Calculated properties

G0W0+BSE predicts that wolframite-type MgO4W has a binding energy of the lowest direct exciton of 1.114 eV, an energy of the lowest bright exciton of 4.501 eV and a refractive index at 589 nm with excitons of 2.137. When it is measured, the refractive index is 1.988 (at 633 nm, least principal value, prism coupler).
HSE06+BSE gives AsFO (space group Cc) a binding energy of the lowest direct exciton of 1.231 eV, an energy of the lowest bright exciton of 4.418 eV and a refractive index at 589 nm with excitons of 1.901.
G0W0+BSE predicts that BrC2NO (space group P-1) (lattice fixed to that of C2ClNO) has a binding energy of the lowest direct exciton of 2.618 eV, an energy of the lowest bright exciton of 4.454 eV and a refractive index at 589 nm with excitons of 1.735.
HSE06+BSE predicts that SrTa2Sb2O11 (space group Cm) has a binding energy of the lowest direct exciton of 0.724 eV, an energy of the lowest bright exciton of 3.102 eV and a refractive index at 589 nm with excitons of 2.079.
HSE06+BSE predicts that Ba2LaNbO6 (space group C2/m) (ε_[010] = +3%, uniaxial) (remark: doubtful) has a binding energy of the lowest direct exciton of 0.622 eV and a refractive index at 589 nm with excitons of 2.231.
HSE06+BSE predicts that C14H14N4O6 (space group P-1) (+2.4% uniaxial strain along [010]) has a binding energy of the lowest direct exciton of 1.634 eV.
evGW+BSE predicts that F6MoNi (space group R-3) has a binding energy of the lowest direct exciton of 3.247 eV and an energy of the lowest bright exciton of 3.915 eV.
HSE06+BSE predicts that As2NaO7Sc (space group C2) (+1% biaxial strain parallel to (001)) has a binding energy of the lowest direct exciton of 1.057 eV, an energy of the lowest bright exciton of 4.737 eV and a refractive index at 589 nm with excitons of 1.881.